| Formula | Functional | net magnetic moment μ [Bohr magnetons per atom] | experiment |
|---|---|---|---|
| Fe2NiGa inverse Heusler alloy | DFT (r2SCAN) | 1.33 | saturation moment per atom 1.222 μB (inverse Heusler, Hg2CuTi type, SQUID magnetometry) |